DFT results

According to hybrid DFT (HSE06), monoclinic Sr$_2$ZnWO$_6$ in #14 has a computed energy gap of 4.61 eV.

According to hybrid DFT (HSE06), KS9 in C2 has a computed energy gap of 2.11 eV.

At the DFT (r2SCAN) level, tetragonal BaSrCaH$_4$Br$_2$ in #129 shows a computed energy gap of 2.01 eV.

At the r2SCAN+rVV10 level, Gd3NbO7 in Cmcm shows a computed energy gap of 3.21 eV.

At the evGW0 level, triclinic Li$_6$Be$_2$O$_5$ in #2 shows a computed energy gap of 8.84 eV.

According to DD-RSH-CAM with spin-orbit coupling, tetragonal ordered In$_{0.2}$Al$_{0.8}$N in #82 has a computed energy gap of 4.77 eV. In experiments on In0.2Al0.8N (alloy, P63mc), the band gap is 4.44 eV (film, in the basal plane, 300 K, spectroscopic ellipsometry).

According to hybrid DFT (HSE06), defect pyrochlore CsTaTeO$_6$ in #74 has a computed energy gap of 4.12 eV.

According to hybrid DFT (HSE06), Ba4Nb6O19 in I23 has a computed energy gap of 2.82 eV.